DFT results

Compound  Symmetry  Method  Result  experiment
ScYGa2N4  No. 6  PET-OMat-S (machine-learned potential)  arithmetic mean of the Voigt and Reuss shear moduli 38.52 GPa; modulus of elasticity (Hill average) 105.4 GPa; Poisson's ratio (Hill) 0.369; longitudinal sound speed in the polycrystalline material 6.146 km s⁻¹; polycrystalline transverse sound velocity 2.803 km s⁻¹; elastic-constant Debye temperature TD 390.8 K  -
α-Ti  No. 194  GFN1-xTB (tight binding)  arithmetic mean of the Voigt and Reuss shear moduli 55.89 GPa; modulus of elasticity (Hill average) 149.4 GPa; single-crystal elastic constant C11 242.4 GPa; single-crystal elastic constant C12 119.0 GPa; single-crystal elastic constant C13 106.1 GPa; single-crystal elastic constant C33 227.6 GPa  shear modulus = 44 GPa (hexagonal), Young's modulus = 103 GPa (298 K, wire), C11 = 160 GPa (single crystal), C12 = 90 GPa (α (hcp), single crystal, 298 K), C13 = 69 GPa (hcp alpha, single crystal, ultrasonic), C33 = 181 GPa (α (hcp), single crystal, 298 K)
YAgOS  No. 160  SevenNet-0 (machine-learned potential)  arithmetic mean of the Voigt and Reuss shear moduli 18.07 GPa; modulus of elasticity (Hill average) 50.05 GPa; single-crystal elastic constant C11 137.3 GPa; single-crystal elastic constant C12 72.11 GPa; single-crystal elastic constant C13 53.97 GPa; single-crystal elastic constant C33 71.24 GPa  -
TaTiSi2  No. 65  PBE  arithmetic mean of the Voigt and Reuss shear moduli 72.96 GPa; modulus of elasticity (Hill average) 188.8 GPa  -